Simulation summary

h-magnesium monoxide (P63/mmc, #194), (10-10) face, 18.3-Å-thick slab
functional: HSE06
ionization potential: 6.4 eV
experimental value: MgO (Fm-3m): ionisation energy 6.7 eV (MIES)

w-BN (P63mc), (10-10) surface, 4.4 Å film
functional: LDA
ionization potential: 6.1 eV

trirutile magnesium ditantalate, (001) face, 4.6-Å-thick slab
functional: PBE
ionization potential: 7.2 eV

CaMgS2 (R-3m, #166), (10-10) face, 6.7-Å-thick slab
functional: HSEsol
ionization potential: 5.7 eV

Ga2AlP2As (P3m1, #156), (11-20) face, 3.9-Å-thick slab
functional: PW91
ionization potential: 5.5 eV

Mo2Se2STe, 2D sheet
functional: HSE06
ionization potential: 5.7 eV

diantimony triselenide (Pnma, #62), 2D sheet, 2-layer
functional: HSE06@PBE
ionization potential: 5.2 eV
experimental value: Sb2Se3 (orthorhombic, Pbnm setting, Pnma): ionisation energy 5.13 eV ((100) face, XPS valence band edge and secondary electron cut-off)

orthorhombic germanium(II) selenide, 2D sheet, 3-layer
functional: LDA
ionization potential: 4.8 eV
experimental value: GeSe (orthorhombic (GeS-type, Pnma)): ionisation energy 5.47 eV (photoemission)

ordered Hf0.5Zr0.5O2 (Cmmm, #65), (100) face, 10.2-Å-thick slab
functional: AM05
ionization potential: 6.8 eV

Hg3SSeTe (P3m1, #156), (11-20) face, 8.9-Å-thick slab
functional: PBE
ionization potential: 5.3 eV

GeBi2S2Te2 (R3m, #160), 2D sheet, 1-layer slab
functional: rev-vdW-DF2
remark: doubtful
ionization potential: 5.5 eV

ordered InP0.8As0.2 (Imm2, #44), (100) face, 6.4-Å-thick slab
functional: PBE
ionization potential: 5.2 eV

MoO3-II (P21/m), sheet, 3 layers
functional: PBE0@PBE
ionization potential: 10.0 eV
experimental value: MoO3 (Pnma): ionisation energy 9.5 eV

CsKPtCl3Br3 (R3m, #160), (11-20) face, 7.5-Å-thick slab
functional: r²SCAN+D3(BJ)-ATM
ionization potential: 6.9 eV

platinum(IV) selenide, 2D sheet
functional: LDA
ionization potential: 5.9 eV

stishovite (SiO2) (P42/mnm), (100) surface, 16.9 Å film
functional: revPBE+D3(BJ)
ionization potential: 8.4 eV
experimental value: SiO2 (amorphous): ionisation energy 9.4 eV

ordered Ge0.75Si0.25 (P3m1, #156), (11-20) face, 9.9 Å thick hydrogen-passivated film
functional: PBEsol
ionization potential: 4.5 eV

Sn3S5Se (R3, #146), 2D sheet, 3-layer
functional: rSCAN
remark: doubtful
ionization potential: 7.0 eV

GeSb2Te4, sheet
functional: PBE
remark: doubtful
ionization potential: 5.1 eV

ordered W0.5Mo0.5Se2 (C2/m, #12), 2D sheet, 2-layer
functional: PBE+D3(BJ)
ionization potential: 5.0 eV

GaAl3N3P (P3m1), (11-20) surface, 8.3 Å film
functional: PBE
ionization potential: 4.6 eV

zinc blende ZnS (F-43m, #216), (110) face, 9.5-Å-thick slab
functional: r²SCAN
ionization potential: 6.3 eV
experimental value: ionisation energy 7.5 eV ((110) face, photoemission)

InGa2Sb3 (I-4m2, #119), (100) face, 8.8-Å-thick slab
functional: LDA
ionization potential: 4.6 eV

ditantalum pentoxide (Cmmm, #65), (010) face, 6.6-Å-thick slab
functional: PBE+rVV10L
ionization potential: 5.6 eV

B4 magnesium selenide, (11-20) face, 8.4-Å-thick slab
functional: PW91
ionization potential: 6.3 eV

TiGaCl6 (R3, #146), 2D sheet, 2-layer
functional: r²SCAN
ionization potential: 5.8 eV

BSb, Ge substituting for B in a sheet, 1 in 16
functional: PW91
remark: doubtful
ionization potential: 4.5 eV

InGaSeTe (R3m, #160), 2D sheet, 1-layer slab
functional: LDA
remark: doubtful
ionization potential: 5.1 eV

In5AlTe6, sheet
functional: PBEsol
remark: doubtful
ionization potential: 5.4 eV

Hf2ZrSSe5 (Cm, #8), 2D sheet, 1-layer slab
functional: r²SCAN+D3(BJ)
ionization potential: 6.0 eV

Hf2ZrS6, 2D sheet
functional: r²SCAN
ionization potential: 6.8 eV

2H-carborundum (P63mc, #186), (10-10) face, 5.3 Å thick hydrogen-passivated film
functional: LDA
ionization potential: 5.2 eV